Computed values

At the r²SCAN level, antifluorite Ir2P shows a mean atomic volume of 14 Å³ per atom. Measurements on it find a volume of 14.19 Å³/atom (diffraction).
According to r2SCAN+U, CdMn2O3 (space group Imm2) has a calculated density of 5.26 g/cm³ and a formation energy ΔEcp relative to the most competing phases of 45 meV atom⁻¹.
According to r²SCAN, rhombohedral Cr2S3 (space group R-3, #148) has an average electron effective mass of 1.04 m₀.
At the PBEsol with the coupling to phonons level, PtMoS (space group P4/nmm, #129) shows a Sommerfeld coefficient of 5.10 mJ/(mol K²).
According to vdW-DF-cx, K4OBr2 (space group I4/mmm) has a calculated density of 2.53 g/cm³ and a formation energy ΔEcp relative to the most competing phases of 0 meV atom⁻¹.
According to a learned potential, quasi-harmonic to first order, on a structure that the potential relaxed and DFT didn't, NbP2 (space group C2/m, #12) has an average linear thermal expansion coefficient at 300 K (machine-learning potential) of 4.7 ppm/°C, a mean αL (ML potential, 300–1000 K) of 5.4 ppm/°C, a Grüneisen γ (300 K, ML potential) of 1.02 and a thermal pressure coefficient at 300 K from a machine-learning potential of 2.26 MPa/K.
At the PBEsol level, Lu2PtZn (space group Fm-3m, #225) shows an e-ph-limited resistivity at 300 K, minimised over current direction of 23.16 micro-ohm cm, a maximum-to-minimum directional resistivity ratio of 1.00, an electron-phonon resistivity at 77 K in the Ziman approximation of 5.05 micro-ohm cm, a phonon-limited TCR at 300 K of 0.34 % per K, a Drude scattering time τ at 300 K of 10.6 fs and a plasma frequency (PBEsol) of 4.46 eV.
According to r2SCAN+rVV10, TlAsO3 (space group R-3, #148) has a hole effective mass in the heaviest direction of 0.90 m₀, a vertical energy spacing from the valence band edge to the next band below of 1.98 eV, a minimum energy separation to the next conduction band for states near the CBM of 1.14 eV and a minimum VB1–VB2 splitting over states near the VBM of 1.83 eV.
At the r2SCAN+rVV10 level, IrGeP (space group Pmn21) shows a frequency of the softest optical mode at the Brillouin-zone center of 119 cm^-1, a highest zone-centre vibrational frequency including the LO shift of 466 cm^-1 and a mean infrared-active phonon frequency of 176 cm^-1.
At the PBE, from the optical spectrum level, AcSiBr (space group P-3m1) (wavelength: 633, thickness: 10) shows an intraband plasma frequency of 3.42 eV.
At the r²SCAN level, HfTiO (space group P3m1, #156) shows a calculated density of 9.75 g/cm³, a formation energy ΔEcp relative to the most competing phases of 123 meV atom⁻¹, an atomisation energy per atom of 6.50 eV atom⁻¹ and a DOS at EF of 0.27 per eV per atom.
According to the Bethe-Salpeter equation for an X-ray absorption spectrum (on r2SCAN's bands), (ClO2)PF6 (space group Cmm2) has a Bethe–Salpeter O 1s photoabsorption cross section at the lowest-energy peak of 3.541 Mb.